According to r2SCAN, the (100) surface of LaRhPdIn2 in P4/nmm (6.8 Å film) has a work function of 3.72 eV.
At the optB86b-vdW+SOC level, the (100) surface of NbNi8 in I4/mmm (3.7 Å film) shows a work function of 4.87 eV.
According to rVV10, a sheet of TaSe2 in P-6m2 (4 layers) (remark: doubtful: the cells may differ in a second way, such as a distortion that only some of them made, so their differences needn't come from the stated change) has a work function of 5.54 eV. Measurements on TaSe2 (P63/mmc) find a work function of 5.5 eV (film, 4 layers, in-situ ultraviolet photoemission).
At the r2SCAN level, the (100) surface of Ti5Cu in Cmmm (6.0 Å film) shows a work function of 3.86 eV.
At the HISS level, Ta5Mo(110) in P4/mmm, tetragonal (9.2 Å film) shows a work function of 5.07 eV.
At the PBEsol level, Y5Te(110) in P4/mmm, tetragonal (10.7 Å film) shows a work function of 2.97 eV.
At the r2SCAN+SOC level, Ta6RhPt5(001) in Immm, orthorhombic (11.8 Å film) shows a work function of 4.52 eV.
At the LDA level, a film, in (10-11) orientation, of W3Te4 (about 14 Å thick, with Se for the outermost Te) shows a work function of 5.08 eV.
At the optB88-vdW level, BaIr2As2(101) in I4/mmm, tetragonal (15.4 Å film) shows a work function of 3.51 eV.
At the vdW-DF-cx level, a two-dimensional (2D) nanosheet of HfZrTaS6 in P312, trigonal (2 layers) shows a work function of 5.39 eV.
According to HSE06, Zr2Zn3(100) in Fdd2, orthorhombic (4.6 Å film) has a work function of 4.11 eV.
According to PBEsol, the (101) surface of CoNi4Si10 in I4/m (9.1 Å film) has a work function of 4.99 eV.
At the PBEsol level, Nb2Sn3(010) in Cmce, orthorhombic (10.1 Å film) shows a work function of 4.73 eV.
According to PBEsol, the (11-20) surface of Ti4Co3Pd in R-3m (8.5 Å film) has a work function of 4.07 eV.
At the PBEsol level, the (100) surface of Ba2TaS2Se2 in I4/mmm (11.9 Å film) shows a work function of 3.45 eV.
At the optB86b-vdW level, the (001) surface of MnAu2Sn6 in Immm (21.4 Å film) shows a work function of 4.60 eV.